{"formula": "HfGeSe", "sg": "P4/nmm", "xc": "HSE06 hybrid DFT", "calculated energy gap [eV]": 0.0}
{"formula": "Cu10Al7", "sg": "C2/m", "xc": "r2SCAN meta-GGA", "calculated energy gap [eV]": 0.0}
{"formula": "ThFe₂C₂", "sg": "I4/mmm", "xc": "HSE06 hybrid DFT", "calculated energy gap [eV]": 0.0}
{"formula": "BaPb2IF5", "sg": "P4/nmm", "xc": "HSE06 hybrid DFT", "calculated energy gap [eV]": 3.9}
{"formula": "Sr₂Ac₃PaN₆", "sg": "C2/m", "xc": "HSE06 hybrid DFT", "calculated energy gap [eV]": 1.5}
{"formula": "PtSc6O12", "sg": "R-3", "xc": "HSE06 hybrid DFT", "calculated energy gap [eV]": 0.7}
{"formula": "Y₅RuGe₂", "sg": "Pnma", "xc": "r2SCAN meta-GGA", "calculated energy gap [eV]": 0.0}
{"formula": "SrIrCuSi₂", "sg": "I-4m2", "xc": "r2SCAN meta-GGA", "calculated energy gap [eV]": 0.0}
{"formula": "La₂Pt₇Ga₁₂", "sg": "P-6", "xc": "r2SCAN meta-GGA", "calculated energy gap [eV]": 0.0}
{"formula": "Na2HfGe2O7", "sg": "P-1", "xc": "HSE06 hybrid DFT", "calculated energy gap [eV]": 5.6}
{"formula": "RbCeMnSe₃", "sg": "Cmcm", "xc": "HSE06 hybrid DFT", "calculated energy gap [eV]": 2.9}
{"formula": "Na₂Sn₅Br₁₂", "sg": "C2/m", "xc": "r²SCAN+rVV10", "calculated energy gap [eV]": 1.9}
{"formula": "Nb₂RuSi₂", "sg": "P4/mbm", "xc": "HSE06 hybrid DFT", "calculated energy gap [eV]": 0.0}
{"formula": "ScHfMn₄", "sg": "F-43m", "xc": "r2SCAN meta-GGA", "calculated energy gap [eV]": 0.0}
{"formula": "BaFe₂S₃", "sg": "Pm", "xc": "GW (G0W0@r²SCAN)", "calculated energy gap [eV]": 1.5, "experiment": "BaFe2S3 (Cmcm): band gap = 0.16 eV (Arrhenius fit of resistivity)"}
{"formula": "Y₂Fe₂O₇", "sg": "Fd-3m", "xc": "HSE06 hybrid DFT", "calculated energy gap [eV]": 0.0}
{"formula": "BaAu₄Al₈Si", "sg": "P4mm", "xc": "r2SCAN meta-GGA", "calculated energy gap [eV]": 0.0}
{"formula": "C16H22La2O14P4", "sg": "P-1", "xc": "HSE06 hybrid DFT", "calculated energy gap [eV]": 4.9}
{"formula": "ZrTi₂Pd", "sg": "P4/mmm", "xc": "r2SCAN meta-GGA", "calculated energy gap [eV]": 0.0}
{"formula": "Sc(HPO4)(H2PO4)·H2O", "sg": "P21/c", "xc": "HSE06 hybrid DFT", "calculated energy gap [eV]": 7.0}
{"formula": "CsRbCdCl₄", "sg": "I4mm", "xc": "r²SCAN+rVV10", "calculated energy gap [eV]": 3.8}
{"formula": "zinc hydroxide phosphate", "sg": "P-1", "xc": "GW (G0W0@r²SCAN)", "calculated energy gap [eV]": 6.5}
{"formula": "Cs₂Pa₂S₅", "sg": "Cmce", "xc": "r²SCAN+rVV10", "calculated energy gap [eV]": 0.1}
{"formula": "AgPdP2O7", "sg": "C2", "xc": "HSE06 hybrid DFT", "calculated energy gap [eV]": 0.9}